Task: estimate the r2SCAN+D3(BJ) result for the (010) surface of Al2AsSb (Pmc21) (7.2 Å film).
Answer: CBM depth below vacuum 3.93 eV

Task: estimate the WC result for Hf$_{5}$Ru$_{4}$Ni(101) (P4/mmm) (d$_{slab}$ = 12.5 Å) (remark: doubtful: it includes the strain energy of another functional's geometry).
Answer: surface energy per unit area 3.00 J m⁻²

Task: estimate the PET-OMat-S+D3(BJ) (machine-learned potential) result for tellurium at the phosphorus position (TeP) (next to 4 Al) in In$_{2}$Al$_{5}$P$_{3}$As$_{4}$ (R3m) (1 in every 9 substituted).
Answer: substitution energy E$_{sub}$ 0.72 eV

Q: What does GGA-PBEsol give for IrRhPd(10$\bar{1}$0) (P$\bar{3}$m1) (d$_{slab}$ = 4.7 Å)?
A: The surface energy per unit area is 2.55 J m⁻².

Q: What does HSE06 hybrid DFT give for a neutral vacancy on the silver sublattice (VAg) in Ca$_{3}$PdAg$_{2}$ (P4/mmm) (24-atom simulation cell)?
A: The density of states within about 0.4 eV of the Fermi energy is 0.464 states/eV per atom.

Q: What does MS0 give for lutetium at the zirconium position ($\mathrm{Lu_{Zr}}$) in ZrV$_{2}$O$_{7}$ (Pa$\bar{3}$) (1 in every 4 substituted)?
A: The net μ$_{spin}$ per cell is 0.999 μ_B and the highest spin magnetic moment among all atomic sites is 0.063 μ_B.

Task: estimate the HSE06 hybrid DFT result for Pt substituting for W in WO3 (P4/nmm) (1 in 8) (remark: doubtful: it includes the strain energy of another functional's geometry).
Answer: substitution energy E$_{sub}$ 10.29 eV

Q: What does HSE06 hybrid DFT give for the (010) surface of Sr2CoReO6 (P21/c) (5.5 Å film) (remark: not the ground state)?
A: The computed E$_{g}$ is 2.05 eV.

Q: What does GGA-PBEsol give for LiVF$_{6}$(010) (C2/m) (d$_{slab}$ = 10.8 Å)?
A: The CBM depth below vacuum is 6.81 eV.

Task: estimate the GGA-PBEsol result for orthorhombic BaNiO2 (Cmcm, #63).
Answer: computed E$_{g}$ 0.34 eV

Q: What does r2SCAN meta-GGA give for the (010) surface of Mn3ReO6 (P21/c) (10.5 Å film) (remark: not the ground state; doubtful)?
A: The total magnetic moment per atom is 1.20 μB per atom.

Task: estimate the r2SCAN+rVV10 result for Ta$_{3}$W$_{2}$Mo$_{2}$(010) (P$\bar{1}$) (d$_{slab}$ = 11.9 Å).
Answer: surface energy per unit area 3.71 J m⁻²

Q: What does HSE06 hybrid DFT give for a neutral vacancy on the barium sublattice (VBa) in KBaSb (P31m) (27-atom simulation cell) (remark: doubtful: the moment doesn't fit the electron count, so bands are partly filled on this k-mesh)?
A: The computed largest eigenvalue gap in the neighborhood of the Fermi level is 1.096 eV, the computed E$_{gap}$ (HOMO-LUMO) is 0.000 eV, the net μ$_{spin}$ per cell is 1.508 μ_B and the highest spin magnetic moment among all atomic sites is 0.377 μ_B.

Task: estimate the SOGGA11 result for RbKPtTe$_{2}$ (Imm2).
Answer: V/N 40.1 Å³ per atom

Task: estimate the PBEsol+DMFT result for the (001) surface of Co2PtNi2 (C2/m) (12.1 Å film).
Answer: computed E$_{g}$ 0.00 eV

Q: What does vdW-DF2 give for the (11-20) surface of Pb3Sn2STe4 (R3m) (8.9 Å film)?
A: The CBM depth below vacuum is 4.10 eV.

Task: estimate the HSE06 hybrid DFT result for triclinic Rb2TeSeS4 (P1, triclinic).
Answer: bulk modulus K 15 GPa

Q: What does TM give for Ti$_{2}$PdNi$_{2}$(100) (P4/mbm) (d$_{slab}$ = 10.1 Å)?
A: The density of states within about 0.2 eV of the Fermi energy is 0.792 states/eV per atom.

Q: What does r2SCAN meta-GGA give for CoNi$_{4}$(110) (I4/m) (d$_{slab}$ = 3.9 Å)?
A: The total magnetic moment per atom is 1.07 μB per atom.

Q: What does PET-MAD-S 1.6 (machine-learned potential) give for NaLiNb$_{2}$Se$_{4}$ (P$\bar{3}$m1)?
A: The V/N is 19.3 Å³ per atom.

Task: estimate the DFT-LDA result for Cu$_{2}$SiGeO$_{6}$ (Pmm2).
Answer: density of states within about 0.4 eV of the Fermi energy 0.405 states/eV per atom

Task: estimate the HSEsol result for La$_{2}$PAs(11$\bar{2}$0) (R$\bar{3}$m) (d$_{slab}$ = 4.3 Å) (remark: doubtful: this k-mesh is coarse for a metal).
Answer: CBM depth below vacuum 2.42 eV

Q: What does PET-OMat-S (machine-learned potential) give for LaCoO$_{3}$ (R$\bar{3}$c)?
A: The V/N is 11.5 Å³ per atom.
Experimentally, LaCoO3 (Pm-3m) has a volume of 11.15 Å³/atom (diffraction).

Task: estimate the GGA-PBEsol result for a neutral vacancy on the platinum sublattice (VPt) (site 2 of 2) in MgScPt$_{4}$Si$_{2}$ (Amm2) (24-atom cell, chemical potentials of the pure elements).
Answer: E$_{form}$ 2.17 eV